[MACE-MPA-0 (machine-learned potential)] orthorhombic In₂Fe [Fmmm]: highest zone-centre vibration of the computed cell = 191.4 cm⁻¹
[SevenNet-l3i5+D3(BJ) (machine-learned potential)] tetragonal Al₂BiLaO₆ [P4₂/mcm]: highest zone-centre vibration of the computed cell = 747.0 cm⁻¹, energy relative to the I-42m order = 2.521 meV/atom
[r2SCAN+rVV10] rock-salt SnSe [Fm-3m]: highest zone-centre vibration of the computed cell = 81.99 cm⁻¹
[PET-OMat-S (machine-learned potential)] trigonal ZrSiC₂ [P3m1], P3m1 ordered phase, 38% dissimilar pairs: highest zone-centre vibration of the computed cell = 826.0 cm⁻¹, energy relative to the P63mc order = -56.43 meV/atom
[PBEsol] monoclinic TiSiO₄ [Cc]: highest zone-centre vibration of the computed cell = 1128 cm⁻¹
[PBEsol] tetragonal NbYO₄ [P4/nbm]: highest zone-centre vibration of the computed cell = 834.6 cm⁻¹
[PBE+D3(BJ)] CdO, isolated sheet, biaxial in-plane strain ε = +1.2% (remark: doubtful: the cell's symmetry or starting geometry may have kept it from a lower structure): highest zone-centre vibration of the computed cell = 471.9 cm⁻¹, energy relative to the unstrained cell = 6.595 meV/atom, mean in-plane stress, positive in tension = 0.116 N/m
[SevenNet-0 (machine-learned potential)] tetragonal TiZrSr₂O₆ [P4/mcc]: highest zone-centre vibration of the computed cell = 822.4 cm⁻¹, energy relative to the I4/m order = 13.58 meV/atom
[PBEsol] rhombohedral TaNaO₃ [R3c]: highest zone-centre vibration of the computed cell = 938.5 cm⁻¹
[PBE] rhombohedral MnS [R-3m]: highest zone-centre vibration of the computed cell = 283.5 cm⁻¹, largest spin moment on one atom = 4.145 μB [observed: MnS (Fm-3m): ordered moment 4.54 μB (for Mn, at 4.2 K, by neutron diffraction)]
[rigid-ion Morse (force field)] orthorhombic SnGe₂SiO₈ [Imm2]: highest zone-centre vibration of the computed cell = 969.1 cm⁻¹, energy relative to the Cmmm order = -0.285 meV/atom
[MACE-MPA-0 (machine-learned potential)] LaLuAl2O6 [Pmma], Pmma order with 67% unlike pairs: highest zone-centre vibration of the computed cell = 733.0 cm⁻¹, energy relative to the Imm2 order = 16.02 meV/atom
[MACE-MPA-0 (machine-learned potential)] orthorhombic HfSnSiO₆ [P222₁], P2221 ordered phase, 100% dissimilar pairs: highest zone-centre vibration of the computed cell = 964.3 cm⁻¹, energy relative to the P2 order = 0.976 meV/atom
[PET-OMat-S+D3(BJ) (machine-learned potential)] monoclinic Al₂GaSc₂Sb₅ [Cc]: highest zone-centre vibration of the computed cell = 313.1 cm⁻¹, energy relative to the Imm2 order = 2.500 meV/atom
[MACE-MPA-0 (machine-learned potential)] cubic In₂CO [Fd-3m]: highest zone-centre vibration of the computed cell = 540.8 cm⁻¹, energy relative to the R-3m order = -4.556 meV/atom
[SevenNet-l3i5 (machine-learned potential)] fcc Ru: highest zone-centre vibration of the computed cell = 157.4 cm⁻¹